Computed values

| compound | symmetry | system | method | remark | result | measured |
|---|---|---|---|---|---|---|
| KYLuF7 | Amm2 | - | r2SCAN+D3(BJ) | - | mean electronic relative permittivity 2.096; long-wavelength refractive index (mean over directions) 1.448 | - |
| Mg-Ti-Ir-Tl compound MgTiIrTl | F-43m, cubic | - | LDA | - | elastic constant C44 53.37 GPa; Poisson's ratio (Hill average) 0.442 | - |
| Sr4GeSI2 | P2/m, monoclinic | - | optB88-vdW | doubtful: the gap is so narrow that the bands may be inverted | hole mass (harmonic mean over directions) 0.248 m_e | - |
| V-Ni compound VNi | P2_1/m, monoclinic | +1.6% uniaxial strain along [010], other dimensions held | PBEsol | - | lowest optical phonon at the zone centre (negative if imaginary) 125.8 cm⁻¹ | - |
| ordered Ga0.2Al0.8As | I-4m2, tetragonal | - | PET-OMAD-S (machine-learned potential) | - | volume 22.9 Å³/atom | - |
| K2PdO2 | Immm | - | r2SCAN | - | lowest optical phonon at the zone centre (negative if imaginary) 102.9 cm⁻¹ | - |
| tetragonal yttrium dicarbide | I4/mmm, tetragonal | -2% biaxial strain in the (001) plane | rev-vdW-DF2 | - | volume 13.3 Å³/atom | unstrained YC2 (I4/mmm): volume = 13.95 Å³/atom (diffraction) |
| Na2LiInBrCl5 | P1, triclinic | - | TASK | - | electron effective mass 2.17 m_e | - |
| Ga3As2Sb | Cmc2_1, orthorhombic | - | PBEsol | - | volume 24.5 Å³/atom | - |
| ordered Sn0.25Ge0.75 | P-4m2, tetragonal | +2.25% shear strain between [110] and [001] | PET-MAD-S 1.6 (machine-learned potential) | - | energy relative to the unstrained cell 1.477 meV/atom; shear stress 0.806 GPa | - |
| Hg3ZnSeTe3 | R3m, rhombohedral | - | r2SCAN+D3(BJ)-ATM | - | formation energy -0.27 eV/atom | - |
| Ga3Al2BP6 | P3m1, trigonal | - | PET-OMat-S (machine-learned potential) | - | elastic constant C44 45.76 GPa; Poisson's ratio (Hill average) 0.250; Vickers hardness (empirical estimate) 7.687 GPa; longitudinal speed of sound in a polycrystal 6.813 km/s; transverse speed of sound in a polycrystal 3.932 km/s; elastic Debye temperature 484.3 K | - |
| molybdenum(III) oxide | R-3c, rhombohedral | +1.5% uniaxial strain along [11-20] | r2SCAN+SOC | - | volume 10.5 Å³/atom | - |
| BaMgCO3F2 | P6_3/m, hexagonal | - | r2SCAN | - | formation energy -2.97 eV/atom | - |
| Sc4B2SbTe | P-6m2, hexagonal | - | vdW-DF2 | - | formation energy -0.48 eV/atom | - |
| Si2GeAl | Cm, monoclinic | - | LDA | - | formation energy 0.18 eV/atom | - |
| ordered In0.25Al0.75N | R3m, rhombohedral | - | TASK | - | calculated smallest direct gap 2.311 eV | - |
| CdZn2PBr3 | Pm, monoclinic | - | evGW@r2SCAN | - | calculated smallest direct gap 3.562 eV | - |
| Co-Au-Cu-Sn compound CoAu2CuSn2 | Immm, orthorhombic | +0.75% uniaxial strain along [100] | HSE06 | not the ground state | density of states within about 0.2 eV of the Fermi level 0.311 states/eV per atom; spin polarisation near the Fermi level -15.68 %; largest spin moment on one atom 2.047 μB | - |
| Mg-Sc-Pd-Zn compound Mg5ScPd3Zn3 | Imm2, orthorhombic | - | HSE06 | doubtful: it includes the strain energy of another functional's geometry | energy of mixing from Sc2PdZn and Mg2PdZn in the Fm-3m structure 9.714 meV/atom | - |
| antiperovskite Sc3AlC | Pm-3m | - | MS2 | - | density of states within about 0.2 eV of the Fermi level 0.134 states/eV per atom | - |
| La-Mg-Ga compound La4Mg3Ga | R-3m, rhombohedral | +3% uniaxial strain along [1-100], other dimensions held | PBEsol | without LO-TO splitting | highest zone-center phonon 204 cm-1 | - |
| magnesium mercury zinc selenide (MgHgZn2Se4) | I-42m, tetragonal | - | PBEsol | - | elastic constant C13 48.56 GPa; elastic constant C33 77.33 GPa; elastic constant C44 27.58 GPa; Poisson's ratio (Hill average) 0.340; longitudinal speed of sound in a polycrystal 3.842 km/s; transverse speed of sound in a polycrystal 1.890 km/s | - |
| InSeH | P1, triclinic | - | HISS | - | calculated band gap 2.35 eV | - |
| zinc zirconium nitride (ZnZr3N) | Pmmm, orthorhombic | - | r2SCAN | - | density of states within about 0.2 eV of the Fermi level 0.552 states/eV per atom; Drude plasma energy (mean over directions) 3.442 eV; resistivity times mean free path, ρλ (mean over directions) 17.02 10⁻¹⁶ Ω m² | - |
| 1T-vanadium ditelluride | P-3m1, trigonal | +2.25% shear strain between [1-100] and [11-20] | r2SCAN+D3(BJ) | - | density of states within about 0.2 eV of the Fermi level 0.508 states/eV per atom; mean Fermi velocity 3.169 10⁵ m/s; spin polarisation near the Fermi level 59.84 %; largest spin moment on one atom 1.635 μB; energy relative to the unstrained cell -6.585 meV/atom; shear stress -0.756 GPa | - |
| Ta-Nb-Cr-Mo compound TaNb2Cr2Mo | Cmmm, orthorhombic | +2.4% biaxial strain in the (010) plane | r2SCAN | - | density of states within about 0.2 eV of the Fermi level 0.798 states/eV per atom; energy relative to the unstrained cell 16.72 meV/atom; mean in-plane stress, positive in tension 6.845 GPa | - |
| Co5NiPt3 | P31m | - | EAM (force field) | - | shear modulus (Hill average) 57.83 GPa; Young's modulus (Hill average) 157.6 GPa; highest zone-centre vibration of the computed cell 276.9 cm⁻¹; energy of mixing from Ni2Pt and Co2Pt in the P-3m1 structure 0.740 meV/atom; Poisson's ratio (Hill average) 0.363; longitudinal speed of sound in a polycrystal 4.370 km/s | - |
| cobalt aluminum silicide (Co4Al5Si3) | P-43m, cubic | - | revTPSS | doubtful: it includes the strain energy of another functional's geometry | energy of mixing from CoSi2 and CoAl2 in the Fm-3m structure -18.17 meV/atom | - |
| MgLaNO | Pmc21 | - | r2SCAN+D3(BJ)-ATM | - | lowest optical phonon at the zone centre (negative if imaginary) 88.80 cm⁻¹; mean electronic relative permittivity 5.163; long-wavelength refractive index (mean over directions) 2.272 | - |
| InGa2BSb4 | Pm, monoclinic | +1% biaxial strain in the (001) plane | r2SCAN | - | lowest optical phonon at the zone centre (negative if imaginary) 37.50 cm⁻¹ | - |
| MgAu6In | P-6m2 | - | OFR2 | doubtful | density of states within about 0.2 eV of the Fermi level 0.292 states/eV per atom | - |